Computed values

formula & symmetry & system & theory & calculated direct gap E$_{g}$,dir [eV] & experiment \\
\hline
monoclinic W$_{2}$MoS$_{3}$Se$_{3}$ & Cm & (001) biaxial strain, ε$_{∥}$ = +1.5%, ε$_{⊥}$ = 0 & optB88-vdW & 1.371 & - \\
InGaPAs & Pmm2 & - & HSE03 & 0.697 & - \\
wurtzite GaP & P63mc & -0.8% uniaxial strain along [0001] & DFT-PBEsol & 1.222 & GaP (P63mc): band gap 2.19 eV (nanostructure, film, 10 K, photoluminescence excitation) \\
rhombohedral Pb$_{2}$Cd$_{2}$SnS$_{5}$ & R3m & - & DFT-r2SCAN & 0.814 & - \\
thortveitite-type magnesium pyrophosphate & - & - & HSE06@PBE & 7.808 & - \\
bismuth selenide & - & two-dimensional (2D) nanosheet & HSE06@PBE & 1.743 & - \\
PbSnI4 & R-3m & +1.5% biaxial strain in the (0001) plane, other dimensions held & DFT-HSE06 & 2.569 & - \\
ScBiSb$_{2}$Te$_{6}$ & - & two-dimensional (2D) nanosheet, isotropic in-plane strain of +0.5% & DFT-HSE06 & 1.636 & - \\
trigonal Mg$_{2}$Cd$_{4}$Se$_{3}$Te$_{3}$ & P3m1 & - & DFT-PBE & 0.506 & - \\
trigonal BaMg$_{2}$Bi$_{2}$ & P$\bar{3}$m1 & uniaxially strained by +2.4% along [0001], zero transverse strain & GLLB-SC & 1.493 & - \\
trigonal ordered In$_{0.5}$Al$_{0.5}$P & P3m1 & lattice fixed to that of InAlAs$_{2}$ & WC & 0.858 & In0.5Al0.5P (zincblende random alloy, F-43m): smallest direct gap 2.6 eV (film, low-temperature optical absorption) \\
rhombohedral Cd$_{2}$Be$_{2}$ZnTe$_{5}$ & R3m & - & DFT-r2SCAN & 1.716 & - \\
monoclinic ordered Sn$_{0.25}$Ge$_{0.25}$Si$_{0.5}$O$_{2}$ & Pm & (010) biaxial strain, ε$_{∥}$ = +2%, ε$_{⊥}$ = 0 & HSE06@PBE & 3.416 & - \\
ScInS$_{3}$ & - & two-dimensional (2D) nanosheet & DFT-PBE & 1.198 & - \\
Sc2Ti2O7 & C2/m & +1.5% uniaxial strain along [100] & DFT-PBEsol & 3.870 & - \\
hexagonal Li$_{8}$TiO$_{6}$ & P6$_{3}$cm & - & DFT-PBEsol & 4.229 & - \\